1. La2GaNiO6 (R-3): HISS net magnetization 0.1 μB/atom
2. cubic intermetallic VCo2Al (Fm-3m): DFT-PBEsol net magnetization 0.5 μB/atom; vs measured: saturation moment per atom = 0.4875 μB